C4H3OsO4P (space group No. 9)
functional: HSE06+D3
computed smallest valence-to-conduction band gap at the same k-point: 4.276 eV

Li2HgSiSSe3 (space group No. 8)
functional: HSE06
computed smallest valence-to-conduction band gap at the same k-point: 2.436 eV
directional harmonic mean hole mass ⟨1/mh*⟩⁻¹: 1.001 mₑ

C2H4S2 (space group No. 33)
functional: HSE06+D3
computed smallest valence-to-conduction band gap at the same k-point: 3.308 eV

SiP2O6F2 (space group No. 147), biaxial ε∥ = +1.5%, (0001) plane
functional: PBE0
computed smallest valence-to-conduction band gap at the same k-point: 9.406 eV

Hf2Sn3S2Se8 (space group No. 156), biaxial ε∥ = +4.5%, (0001) plane
functional: MVS
computed smallest valence-to-conduction band gap at the same k-point: 1.628 eV

BaAl2HfO6 (space group No. 123)
functional: PBEsol
computed smallest valence-to-conduction band gap at the same k-point: 2.506 eV

Sr2CuGaO3S (space group No. 129), [001]–[110] shear strain: +5.4%
functional: PBEsol
computed smallest valence-to-conduction band gap at the same k-point: 0.755 eV
experiment: unstrained Sr2CuGaO3S (P4/nmm): band gap = 2.43 eV (powder, diffuse reflectance)

Bi2O2Se (space group No. 139), uniaxial strain ∥ [100]: -2.4%
functional: revPBE0
computed smallest valence-to-conduction band gap at the same k-point: 2.830 eV

Ba4AsCl5 (space group Immm)
functional: SOGGA
computed smallest valence-to-conduction band gap at the same k-point: 1.472 eV

NaClF (space group No. 139)
functional: PBEsol
computed smallest valence-to-conduction band gap at the same k-point: 2.129 eV

Sc6WO12 (space group No. 148), biaxial ε∥ = -2.4%, (0001) plane
functional: DSH
computed smallest valence-to-conduction band gap at the same k-point: 5.689 eV

HgZn3S3Te (space group No. 156)
functional: r2SCAN
computed smallest valence-to-conduction band gap at the same k-point: 0.230 eV